CLa$_5$Se$_4$ in I4, #79, substitutional sulfur impurity at the selenium site, 1 of 12 replaced; DFT-HSE06; substitution energy -0.3 eV
AgGaPd$_2$ in P4/mmm, #123, (110)-oriented surface, slab thickness = 4.1 Å; PET-OMat-S (machine-learned potential); surface energy 1.0 J/m²
AlCoIn$_2$Ir$_2$Ti$_3$ in Amm2, #38; MS-PBEl (remark: doubtful: it includes the strain energy of another functional's geometry); formation energy -0.6 eV per atom
FePd$_3$ in I4/mmm, #139, (100)-oriented surface, slab thickness = 5.8 Å; DFT-r2SCAN; mean distance to the nearest neighbour 2.645 Å; distance between the film's outermost nuclei 3.987 Å; shortest distance between two atoms 2.611 Å
Fe$_4$TaV in F$\bar{4}$3m, #216, neutral tantalum antisite on the vanadium site, 24-atom supercell, referenced to the pure elements; r2SCAN+rVV10; formation energy -0.6 eV
BaLaAgS3 in Cmcm, Bi substituting for S (5-fold site), 1 in 18; DFT-r2SCAN; net spin moment of the cell 1 μB; largest spin moment on one atom 0.311 μB
EuH2 in Pnma, (001) surface, 13.8 Å film; BEEF-vdW; magnetic moment 2.3 μB per atom
Co$_2$Y$_2$Zn in P4/mbm, #127, neutral yttrium antisite on the zinc site, periodic cell with 30 atoms; DFT-r2SCAN; density of states within about 0.4 eV of the Fermi level 0.840 states/eV per atom
InLaNi$_2$ in R$\bar{3}$m, #166; SevenNet-0 (machine-learned potential) (remark: without LO-TO splitting); highest zone-center phonon 188 cm⁻¹
cubic Laves phase Cr$_2$Ta, substitutional lead impurity at the chromium site, 1 of 16 replaced; DFT-r2SCAN; lattice constant a 6.965 Å; mean distance from the doped site to its 6 nearest neighbours 2.643 Å; change in volume per atom 3.622 %
Br$_6$LaNaSr in P3, #143, neutral native lanthanum interstitial, periodic cell with 27 atoms; DFT (LDA) (remark: doubtful: the moment doesn't fit the electron count, so bands are partly filled on this k-mesh); net spin moment of the cell 1.25 μB; largest spin moment on one atom 0.250 μB
InPt$_9$Ti$_2$ in P4/mmm, #123; DFT-PBEsol; density of states within about 0.4 eV of the Fermi level 0.408 states/eV per atom
germanium dioxide in Pnma, #62; DFT-HSE06; volume 13 Å³ per atom; vs experimental value: GeO2 (P42/mnm): volume = 9.26 Å³/atom (diffraction)
Ge$_2$NSc$_2$Y$_2$ in I4/mmm, #139, (100)-oriented surface, slab thickness = 4.3 Å; DFT-HSE06 (remark: doubtful: it includes the strain energy of another functional's geometry); surface energy 1.4 J/m²
Ru$_3$Si$_2$V in P4/mmm, #123; MACE-MPA-0 (machine-learned potential); lowest optical phonon at the zone centre (negative if imaginary) 105.7 cm⁻¹
Ga2SSeTe(010) surface in Cm, No. 8, 5.8 Å thick film; GW (G₀W₀@r2SCAN); theoretical smallest direct gap 3.820 eV